First-principles data

Crystal & Symmetry & System & Functional & Result & measured \\
\hline
ordered RuGe$_{0.5}$Si$_{0.5}$ & P2$_{1}$, No. 4 & -1.2% biaxial strain in the (010) plane & LDA+SOC & calculated band gap 0.00 eV & unstrained RuGe0.5Si0.5 (alloy, P213): band gap = 0.2 eV (electrical transport) \\
Ga$_{2}$Al$_{4}$P$_{3}$Sb$_{3}$ & Pmm2, No. 25 & - & PET-MAD-S 1.6 (machine-learned potential) & transverse elastic wave velocity in the polycrystal 2.993 km s⁻¹; Debye temperature from elastic constants 340.7 K & - \\